Simulation summary

ThSbTe (P4/nmm, tetragonal)
functional: DFT-r2SCAN
phonon-limited resistivity at 300 K along the best direction: 20.80 μΩ cm
ratio of the highest to the lowest resistivity by direction: 19.78
phonon-limited resistivity at 77 K by Ziman's formula in r2SCAN: 6.18 μΩ cm
rise of the phonon-limited resistivity with temperature at 300 K in r2SCAN: 0.345 % per K
Drude lifetime of the electrons at 300 K in r2SCAN: 9.4 fs
plasma energy in r2SCAN: 4.14 eV

Ti₆H (P3̄1m, trigonal)
functional: DFT-r2SCAN
phonon-limited resistivity at 300 K along the best direction: 91.78 μΩ cm

LiPd (R-3m)
functional: DFT-PBEsol
phonon-limited resistivity at 300 K along the best direction: 2.76 μΩ cm
ratio of the highest to the lowest resistivity by direction: 3.71
phonon-limited resistivity at 77 K by Ziman's formula: 0.56 μΩ cm
rise of the phonon-limited resistivity with temperature at 300 K: 0.37 % per K
Drude lifetime of the electrons at 300 K: 33.6 fs
plasma energy in PBEsol: 6.31 eV

MgTi4InC2 (P-6m2)
functional: DFT-PBEsol
phonon-limited resistivity at 300 K along the best direction: 12.93 μΩ cm
ratio of the highest to the lowest resistivity by direction: 8.56
phonon-limited resistivity at 77 K by Ziman's formula: 1.65 μΩ cm
rise of the phonon-limited resistivity with temperature at 300 K: 0.42 % per K
Drude lifetime of the electrons at 300 K: 22.1 fs
plasma energy in PBEsol: 3.47 eV

Cr3Si-type V₃Pt
functional: DFT-PBEsol
phonon-limited resistivity at 300 K along the best direction: 135.77 μΩ cm
ratio of the highest to the lowest resistivity by direction: 1.00
phonon-limited resistivity at 77 K by Ziman's formula: 14.98 μΩ cm
rise of the phonon-limited resistivity with temperature at 300 K: 0.38 % per K
Drude lifetime of the electrons at 300 K: 4.6 fs
plasma energy in PBEsol: 2.81 eV

Li₃PdSi (R3m, rhombohedral)
functional: DFT-PBEsol
phonon-limited resistivity at 300 K along the best direction: 9.09 μΩ cm
ratio of the highest to the lowest resistivity by direction: 15.42
phonon-limited resistivity at 77 K by Ziman's formula: 1.84 μΩ cm
rise of the phonon-limited resistivity with temperature at 300 K: 0.38 % per K
Drude lifetime of the electrons at 300 K: 15.2 fs
plasma energy in PBEsol: 4.94 eV

SrMg4Zn (Cmcm)
functional: DFT-r2SCAN
phonon-limited resistivity at 300 K along the best direction: 7.01 μΩ cm
ratio of the highest to the lowest resistivity by direction: 7.62
phonon-limited resistivity at 77 K by Ziman's formula in r2SCAN: 1.75 μΩ cm
rise of the phonon-limited resistivity with temperature at 300 K in r2SCAN: 0.359 % per K
Drude lifetime of the electrons at 300 K in r2SCAN: 20.0 fs
plasma energy in r2SCAN: 4.85 eV

BaYAu2Si2 (P-3m1)
functional: DFT-PBEsol
phonon-limited resistivity at 300 K along the best direction: 56.41 μΩ cm
ratio of the highest to the lowest resistivity by direction: 3.08
phonon-limited resistivity at 77 K by Ziman's formula: 14.86 μΩ cm
rise of the phonon-limited resistivity with temperature at 300 K: 0.35 % per K
Drude lifetime of the electrons at 300 K: 5.4 fs
plasma energy in PBEsol: 3.54 eV

YCu₂Si₂ (I4/mmm, tetragonal)
functional: DFT-PBEsol
phonon-limited resistivity at 300 K along the best direction: 8.67 μΩ cm
ratio of the highest to the lowest resistivity by direction: 1.10
phonon-limited resistivity at 77 K by Ziman's formula: 1.17 μΩ cm
rise of the phonon-limited resistivity with temperature at 300 K: 0.39 % per K
Drude lifetime of the electrons at 300 K: 20.2 fs
plasma energy in PBEsol: 5.13 eV

Pd₂AuIn (I4/mmm, tetragonal)
functional: DFT-PBEsol
phonon-limited resistivity at 300 K along the best direction: 2.67 μΩ cm
ratio of the highest to the lowest resistivity by direction: 2.03
phonon-limited resistivity at 77 K by Ziman's formula: 0.79 μΩ cm
rise of the phonon-limited resistivity with temperature at 300 K: 0.35 % per K
Drude lifetime of the electrons at 300 K: 28.1 fs
plasma energy in PBEsol: 6.57 eV

AuCu3-type YIn3 (Pm-3m)
functional: DFT-PBEsol
phonon-limited resistivity at 300 K along the best direction: 12.78 μΩ cm
ratio of the highest to the lowest resistivity by direction: 1.00
resistivity at 300 K of a square wire 8 nm wide: 27.9 μΩ cm

SrAg₅ (P6/mmm, hexagonal)
functional: DFT-PBEsol
phonon-limited resistivity at 300 K along the best direction: 4.70 μΩ cm
ratio of the highest to the lowest resistivity by direction: 1.99
phonon-limited resistivity at 77 K by Ziman's formula: 1.51 μΩ cm
rise of the phonon-limited resistivity with temperature at 300 K: 0.34 % per K
Drude lifetime of the electrons at 300 K: 17.1 fs
plasma energy in PBEsol: 6.39 eV

NaGa4 (I4/mmm)
functional: DFT-r2SCAN
phonon-limited resistivity at 300 K along the best direction: 10.38 μΩ cm
ratio of the highest to the lowest resistivity by direction: 4.77
phonon-limited resistivity at 77 K by Ziman's formula in r2SCAN: 2.68 μΩ cm
rise of the phonon-limited resistivity with temperature at 300 K in r2SCAN: 0.35 % per K
Drude lifetime of the electrons at 300 K in r2SCAN: 11.0 fs
plasma energy in r2SCAN: 5.61 eV

RhIrGa2 (Fm-3m)
functional: DFT-PBEsol
phonon-limited resistivity at 300 K along the best direction: 14.03 μΩ cm
ratio of the highest to the lowest resistivity by direction: 1.00
phonon-limited resistivity at 77 K by Ziman's formula: 2.66 μΩ cm
rise of the phonon-limited resistivity with temperature at 300 K: 0.35 % per K
Drude lifetime of the electrons at 300 K: 12.7 fs
plasma energy in PBEsol: 5.23 eV

Zr₃Ti₃NiTe₂ (P6̄2m, hexagonal)
functional: DFT-PBEsol
phonon-limited resistivity at 300 K along the best direction: 24.43 μΩ cm
ratio of the highest to the lowest resistivity by direction: 14.15
phonon-limited resistivity at 77 K by Ziman's formula: 9.22 μΩ cm
rise of the phonon-limited resistivity with temperature at 300 K: 0.37 % per K
Drude lifetime of the electrons at 300 K: 11.9 fs
plasma energy in PBEsol: 2.53 eV

BaCo2Ga6Al3 (P6/mmm)
functional: DFT-PBEsol
phonon-limited resistivity at 300 K along the best direction: 11.97 μΩ cm
ratio of the highest to the lowest resistivity by direction: 2.12
phonon-limited resistivity at 77 K by Ziman's formula: 3.00 μΩ cm
rise of the phonon-limited resistivity with temperature at 300 K: 0.36 % per K
Drude lifetime of the electrons at 300 K: 25.5 fs
plasma energy in PBEsol: 3.22 eV

HfAs (P63/mmc)
functional: DFT-PBEsol
phonon-limited resistivity at 300 K along the best direction: 25.23 μΩ cm
ratio of the highest to the lowest resistivity by direction: 1.71
phonon-limited resistivity at 77 K by Ziman's formula: 6.61 μΩ cm
rise of the phonon-limited resistivity with temperature at 300 K: 0.35 % per K
Drude lifetime of the electrons at 300 K: 8.4 fs
plasma energy in PBEsol: 4.08 eV

NaYbIn₄ (P6̄m2, hexagonal)
functional: DFT-PBEsol
phonon-limited resistivity at 300 K along the best direction: 23.65 μΩ cm
ratio of the highest to the lowest resistivity by direction: 1.22
phonon-limited resistivity at 77 K by Ziman's formula: 5.68 μΩ cm
rise of the phonon-limited resistivity with temperature at 300 K: 0.34 % per K
Drude lifetime of the electrons at 300 K: 15.1 fs
plasma energy in PBEsol: 3.47 eV

Sc₄SnCN₂ (P3m1, trigonal)
functional: DFT-PBEsol
phonon-limited resistivity at 300 K along the best direction: 19.18 μΩ cm
ratio of the highest to the lowest resistivity by direction: 115.43
resistivity at 300 K of a square wire 8 nm wide: 28.8 μΩ cm

Al (P3̄m1, trigonal)
functional: DFT-PBEsol
phonon-limited resistivity at 300 K along the best direction: 3.15 μΩ cm
ratio of the highest to the lowest resistivity by direction: 1.03
phonon-limited resistivity at 77 K by Ziman's formula: 0.34 μΩ cm
rise of the phonon-limited resistivity with temperature at 300 K: 0.39 % per K
Drude lifetime of the electrons at 300 K: 12.1 fs
plasma energy in PBEsol: 11.23 eV
measured: Al (Fm-3m): plasma energy = 12.5 eV (Drude fit to optical data)

CoSn-type PtTl
functional: DFT-r2SCAN
phonon-limited resistivity at 300 K along the best direction: 6.93 μΩ cm
ratio of the highest to the lowest resistivity by direction: 8.81
phonon-limited resistivity at 77 K by Ziman's formula in r2SCAN: 3.87 μΩ cm
rise of the phonon-limited resistivity with temperature at 300 K in r2SCAN: 0.339 % per K
Drude lifetime of the electrons at 300 K in r2SCAN: 9.8 fs
plasma energy in r2SCAN: 5.44 eV

LiNi2Si (Fm-3m)
functional: DFT-PBEsol
phonon-limited resistivity at 300 K along the best direction: 6.03 μΩ cm
ratio of the highest to the lowest resistivity by direction: 1.00
phonon-limited resistivity at 77 K by Ziman's formula: 0.78 μΩ cm
rise of the phonon-limited resistivity with temperature at 300 K: 0.385 % per K
Drude lifetime of the electrons at 300 K: 16.7 fs
plasma energy in PBEsol: 6.96 eV

YRh₂ (Fd3̄m, cubic)
functional: DFT-PBEsol
phonon-limited resistivity at 300 K along the best direction: 24.60 μΩ cm
ratio of the highest to the lowest resistivity by direction: 1.00
resistivity at 300 K of a square wire 8 nm wide: 45.0 μΩ cm

TiP (P6₃/mmc, hexagonal)
functional: DFT-r2SCAN
phonon-limited resistivity at 300 K along the best direction: 24.81 μΩ cm